Computed values

Calculations on a (10-10)-oriented NbRu3Al2 surface [P-3m1] (film 11.3 angstroms in thickness) with PBE yield an electronic density of states near the Fermi level (within about 0.2 eV) of 0.601 states/eV per atom.

With LDA, we obtain for the point defect C_N (next to 2 Al, 1 In and 3 Sc) in Sc3In2AlN6 [C2/m] (16.7% C-doped) a unit-cell edge length a of 16.54 Å, a b lattice parameter of 3.176 Å, a length of lattice vector c of 5.377 Å, a mean dopant–neighbour distance over the 6 closest atoms of 2.236 Å and a ΔV/V (per-atom volumes) of 1.958 %.

With PBE, we obtain for a (010)-oriented VNbO4 surface [P21/c] (film 7.1 angstroms in thickness) an electron work function of 5.19 eV.

With PBE, we obtain for the neutral point defect O_i in Y2TaNbO8 [C2] (24-atom supercell, referenced to the pure elements) (remark: doubtful: it includes the strain energy of another functional's geometry) an energy of formation of 1.83 eV.

With LDA, we obtain for the point defect Bi_Se in NbSSe [P-6m2] (1 of 8 replaced) an electronic density of states near the Fermi level (within about 0.4 eV) of 0.630 states/eV per atom.

With HSE06@PBE, we obtain for the (0001) surface of corundum-type In2O3 [R-3c] (4.8 Å film) a calculated band gap of 2.75 eV. When bulk In2O3 (corundum type, R-3c) is measured, the band gap is 3.0 eV (approximate).

With optB88-vdW, we obtain for a (010)-oriented ordered Ta0.5Nb0.5P surface [Pc] (film 9.4 angstroms in thickness) (remark: doubtful: it includes the strain energy of another functional's geometry) an E_surf of 2.47 J m⁻².

With PBE, we obtain for ordered InP0.75As0.25 [R3m] a calculated HOMO-LUMO gap of 0.063 eV and a calculated largest spacing between adjacent energy levels near the Fermi level of 0.396 eV.

With HSE06, we obtain for BaSrZnWO6 [F-43m] a calculated band gap of 4.00 eV. In experiments on BaSrZnWO6 (Fm-3m), the band gap is 3.5 eV (powder, 295 K, diffuse reflectance).

Calculations on HgSiCSe [R3m] with PBE+D3(BJ) yield an E_form of 0.68 eV/atom.

Calculations on the point defect Sb_Te in Cd3TeS2 [Cm] (1 of 6 replaced) with PBEsol (remark: doubtful) yield a net spin magnetisation per cell of 0.257 Bohr magnetons and a largest local spin magnetic moment μ_spin of 0.050 Bohr magnetons.

Calculations on SbGaSe2Te [C2/m] with LDA yield an electronic density of states near the Fermi level (within about 0.2 eV) of 0.318 states/eV per atom.

Calculations on a (11-20)-oriented ordered Mg0.5Zn0.5Te surface [R3m] (film 6.6 angstroms in thickness) with PBE0@PBE yield a calculated minimum direct energy gap of 3.473 eV.

Calculations on the (10-11) face of scandium sesquioxide (Sc2O3) [R-3c] (film 4.4 angstroms in thickness) with PBE yield an E_surf of 1.34 J m⁻².

With PBE, we obtain for TiMoC2 [R-3m] an E_form of -0.50 eV/atom.

With PBE+D3(BJ), we obtain for MgCd2Zn3O6 [Pm] a calculated band gap of 0.29 eV.

Calculations on the neutral point defect V_Ni in MnFeNi [P3m1] (27-atom supercell, referenced to the pure elements) with PBEsol (remark: doubtful: the cells may be in different spin or electronic states, so their differences needn't come from the stated change) yield an energy of formation of 2.07 eV.

With PET-OMAD-S+D3(BJ) (machine-learned potential), we obtain for a sheet of AlCl3 [C2/m] (2 layers) a cleavage energy of 0.26 J m⁻².

With LDA, we obtain for the (010) surface of SnSi2Ge3 [Imm2] (18.2 Å film, hydrogen-capped) (remark: doubtful: it includes the strain energy of another functional's geometry) an E_surf with the bulk solid and H2 molecules as reference states of 0.100 J m⁻².

With AM05, we obtain for MgZnCd4O6 [P3m1] (remark: doubtful: it includes the strain energy of another functional's geometry) an E_form of -1.32 eV/atom.

Calculations on the (10-10) surface of CoMn [R-3m] (4.9 Å film) with PET-OMat-S (machine-learned potential) yield an E_surf of 2.69 J m⁻².

Calculations on a (10-11)-oriented PtCu4 surface [R-3m] (film 6.8 angstroms in thickness) with PBEsol yield an E_surf of 1.93 J m⁻².

Calculations on the point defect Se_P in ordered AlP0.25As0.75 [R3m] (1 of 4 replaced) with WC (remark: doubtful: it includes the strain energy of another functional's geometry) yield an energy of substitution of 0.50 eV.

Calculations on the (111) surface of fluorite-type LuH2 [Fm-3m] (8.7 Å film) with PBE+D3 yield an electron work function of 3.08 eV.

Calculations on a free-standing 2D crystal of ZrTiHf4S12 with optB88-vdW yield an electron affinity χ of 5.79 eV.

With PET-MAD-S 1.6 (machine-learned potential), we obtain for Sc2InGaAl2N6 [Amm2] (remark: doubtful: the cell and its end members may not have kept one structure) a formation energy referenced to the I4mm phases of ScInAlN3 and ScGaAlN3 of 16.75 meV atom⁻¹.

With PBE, we obtain for Ga4PAs2Sb [Pmm2] (remark: doubtful: it includes the strain energy of another functional's geometry) an E_form of -0.28 eV/atom.

With r2SCAN, we obtain for a (110)-oriented L10 NiPd surface [P4/mmm] (film 3.8 angstroms in thickness) a net magnetization of 0.63 μB per atom.

Calculations on the neutral point defect V_C in Ge3Si2C [P3m1] (24-atom host supercell) with LAK yield an electronic density of states near the Fermi level (within about 0.4 eV) of 0.160 states/eV per atom.

With LDA, we obtain for a (100)-oriented slab of NiPt (~9 Å thick ({111} of the parent cubic lattice), outermost Pt replaced by Cu) an electron work function of 5.22 eV.

With PBE, we obtain for a (11-20)-oriented alpha-ditantalum carbide surface (film 7.7 angstroms in thickness) an electronic density of states near the Fermi level (within about 0.2 eV) of 0.622 states/eV per atom.

Calculations on the point defect S_Se (site 4 of 4) in ordered Hf0.5Zr0.5Se2 [P-3m1] (1 of 24 replaced) with PBE+D3(BJ) yield a unit-cell edge length a of 3.720 Å, a length of lattice vector c of 24.20 Å, a mean dopant–neighbour distance over the 3 closest atoms of 2.539 Å and a ΔV/V (per-atom volumes) of -0.418 %.